## As1 H1 Sr1 (R3m), neutral vacancy on the As sublattice, calculated in a cell of 36 atoms
DFT-PBEsol results
theoretical width of the largest electronic gap close to EF: 0.630 eV
theoretical E_LUMO − E_HOMO: 0.000 eV

## iridium pernitride (P2_1/c), Er replacing Ir, 1/12 substitution
DD-PBE0 results
theoretical width of the largest electronic gap close to EF: 0.245 eV
theoretical E_LUMO − E_HOMO: 0.245 eV
cell spin magnetic moment: 3 μ_B
maximum local spin moment: 2.817 μ_B

## Ge4 Se1 Sn3 Te6 (R3m)
hybrid DFT (HSE06) results
theoretical width of the largest electronic gap close to EF: 0.412 eV
theoretical E_LUMO − E_HOMO: 0.412 eV

## tetragonal calcium tungstate
PBEsol0 results
theoretical width of the largest electronic gap close to EF: 6.564 eV
theoretical E_LUMO − E_HOMO: 6.564 eV

## SnWO5 (C2)
DD-PBE0 results
theoretical width of the largest electronic gap close to EF: 3.948 eV
theoretical E_LUMO − E_HOMO: 3.948 eV

## N6 W1 Zr3 (Cmc2_1), vanadium replacing W, 1/4 substitution
hybrid DFT (HSE06) results
theoretical width of the largest electronic gap close to EF: 2.331 eV
theoretical E_LUMO − E_HOMO: 0.000 eV

## HfSn2S6 (P-3m1), As substituting for S (site 1 of 3), 1 in 24
DD-r²SCANH results
theoretical width of the largest electronic gap close to EF: 0.712 eV
theoretical E_LUMO − E_HOMO: 0.000 eV
cell spin magnetic moment: 1 μ_B
maximum local spin moment: 0.296 μ_B

## zinc telluride (P6_422), Cd replacing Zn, 1/12 substitution
r²SCAN0 results
theoretical width of the largest electronic gap close to EF: 2.291 eV
theoretical E_LUMO − E_HOMO: 2.291 eV
expt.: undoped ZnTe (F-43m): band gap = 2.26 eV

## Ca2 N3 V1 (Cmc2_1), As replacing N (4-fold site), 1/18 substitution
DFT-PBEsol results
theoretical width of the largest electronic gap close to EF: 1.750 eV
theoretical E_LUMO − E_HOMO: 1.750 eV

## CuBC4N4 (P-43m), Al substituting for Cu, 1 in 4
DFT-PBEsol results
theoretical width of the largest electronic gap close to EF: 2.344 eV
theoretical E_LUMO − E_HOMO: 0.000 eV

## chalcopyrite CdSnP2 (I-42d), Na substituting for Cd, 1 in 10
LAK results
theoretical width of the largest electronic gap close to EF: 1.303 eV
theoretical E_LUMO − E_HOMO: 0.000 eV
expt.: undoped CdSnP2 (chalcopyrite, I-42d): band gap = 1.17 eV (298 K, direct)

## geikielite (magnesium titanate), Sn replacing Mg, 1/8 substitution
r²SCAN+rVV10 results
theoretical width of the largest electronic gap close to EF: 2.780 eV
theoretical E_LUMO − E_HOMO: 1.150 eV
expt.: undoped MgTiO3 (geikielite, R-3): band gap = 3.7 eV